Calculated properties

| formula | symmetry | system | method | remark | result | observed |
|---|---|---|---|---|---|---|
| RbNa2TaSe4 | No. 121 | under an applied pressure of 4 GPa | DFT-PBEsol | - | lowest optical phonon frequency at Γ (imaginary shown as negative) 24.41 cm⁻¹; average ε∞ 5.165; long-wavelength index of refraction (isotropic average) 2.273; optical birefringence (extraordinary minus ordinary) -0.020 | - |
| P2Se | No. 11 | - | rSCAN | doubtful: the gap is so narrow that the bands may be inverted | mh* (harmonic average over directions) 0.389 m_0 | - |
| TiAuZn2 | P4/mmm | - | r2SCAN+SOC | - | atomic volume 15.5 Å^3/atom | - |
| AgTlSe2 | No. 166 | ε_biax = -1.2% in the (11-20) plane | DFT-PBEsol | without LO-TO splitting | ω_max(Γ) 147 cm⁻¹ | - |
| LiGaGe | No. 216 | - | DFT-PBEsol | - | atomic volume 17.5 Å^3/atom | LiGaGe (P63mc): volume = 17.07 Å³/atom (diffraction) |
| Cu3Sn4 | No. 12 | [100]–[010] shear strain: +1.12% | PET-OMat-S (machine-learned potential) | - | lowest optical phonon frequency at Γ (imaginary shown as negative) 49.68 cm⁻¹ | - |
| Sn3S4Se2 | No. 12 | - | mBEEF | doubtful | mh* (harmonic average over directions) 0.532 m_0 | - |
| ZrTaNb | No. 107 | - | r2SCAN-L | - | E_f 0.07 eV atom⁻¹ | - |
| MnAu2Ga | No. 225 | uniaxial strain ∥ [110]: +2.4%, transverse dimensions constant | PBEsol+DMFT | - | maximum long-time d-shell magnetic moment in the paramagnetic phase 3.836 μB; maximum short-time (τ = 0) d-shell moment 3.925 μB | - |
| AlIn5SbAs5 | No. 1 | - | r2SCAN+SOC | doubtful: the gap is so narrow that the bands may be crossed or inverted | computed energy band gap 0.14 eV | - |
| TiReS3Se | No. 156 | - | HSE06+D3(BJ) | - | E_f -0.89 eV atom⁻¹ | - |
| NaNCO | No. 160 | under an applied pressure of 2.5 GPa | DFT-r2SCAN | - | electron effective mass 0.61 m_0 | - |
| Sc3AlN4 | No. 221 | uniaxially strained by -0.75% along [001] | DFT-HSE06 | - | crystallographic density Dx 4.234 g/cm^3; average nearest-neighbor distance 2.189 Å; distance from aluminum to the closest atom in its first coordination shell 2.189 Å; longest Al bond length in the first coordination shell 2.209 Å; mean ε_trans 0.178 % | - |
| LiScPtSn | F-43m | +1% biaxial strain in the (001) plane | DFT-PBEsol | - | atomic volume 16.9 Å^3/atom | - |
| MgYZn4 | No. 191 | - | optPBE-vdW | - | density of states N(E) averaged over approximately EF ± 0.2 eV 0.457 states/eV per atom | - |
| MgIn2Se4 | I422 | - | DFT-HSE06 | - | computed energy band gap 0.57 eV | - |
| CaYAgIn | No. 216 | - | DFT-r2SCAN | - | a-axis lattice constant 7.446 Å; crystallographic density Dx 5.657 g/cm^3; average nearest-neighbor distance 3.224 Å | - |
| GdCo3B2 | P6/mmm | - | PBEsol+SOC | - | magnetization M 1.15 μB per atom | saturation moment per atom = 1.07 μB |
| silicon tetrahydride | No. 217 | - | DD-RSH-CAM | - | computed direct gap Eg,dir 10.79 eV | - |
| GaB2NAs2 | No. 156 | - | DFT-r2SCAN | without LO-TO splitting | ω_max(Γ) 901 cm⁻¹ | - |
| Pd3Cu | No. 139 | - | PET-MAD-S 1.6 (machine-learned potential) | - | atomic volume 14.2 Å^3/atom | - |
| Si3GeO8 | No. 47 | - | DSH | - | computed energy band gap 7.95 eV | - |
| Rb2VF4 | I4/mmm | -1% biaxial strain in the (001) plane | r2SCAN+D3(BJ) | - | computed energy band gap 1.89 eV | - |
| CdMg3O4 | No. 160 | - | DFT-PBEsol | - | atomic volume 12.9 Å^3/atom | - |
| Ge6SiC | P3m1 | - | optB88-vdW | - | atomic volume 20.8 Å^3/atom | - |
| anti-ReO3 tricopper nitride | - | ε_biax = +2.25% in the (001) plane | PET-OMat-S (machine-learned potential) | without LO-TO splitting | ω_max(Γ) 678 cm⁻¹ | Cu3N (cubic anti-ReO3, Pm-3m): highest zone-centre phonon = 629.1 cm⁻¹ (film, FTIR reflectivity and transmissivity) |
| Cd3Hg2S5 | No. 160 | uniaxially strained by -3% along [0001] | MS0 | - | E_strained − E_unstrained 5.128 meV per atom; uniaxial normal stress (compression negative) -1.934 GPa | - |
| PdFe8 | No. 139 | - | DFT-PBEsol | - | shear sound speed (polycrystalline) 2.876 km s⁻¹; Debye temperature ΘD from the average sound velocity 422.7 K | - |
| AlB2P2As | No. 44 | ε_biax = +1% in the (100) plane | DFT-HSE06 | - | computed direct gap Eg,dir 0.954 eV; E_strained − E_unstrained 3.003 meV per atom; direction-averaged in-plane stress σip (positive for tension) 3.139 GPa | - |
| CaGe4O9 | No. 5 | ε_biax = -1% in the (010) plane | DFT-PBEsol | without LO-TO splitting | ω_max(Γ) 876 cm⁻¹ | - |
| plumbous bromide | No. 156 | - | r2SCAN+rVV10 | - | computed energy band gap 2.86 eV | PbBr2 (Pnma): band gap = 4.1 eV (8 K, two-photon excitation spectroscopy) |
| Ti6Mn3TlCd2 | No. 65 | - | HISS+SOC | - | atomic volume 15.7 Å^3/atom | - |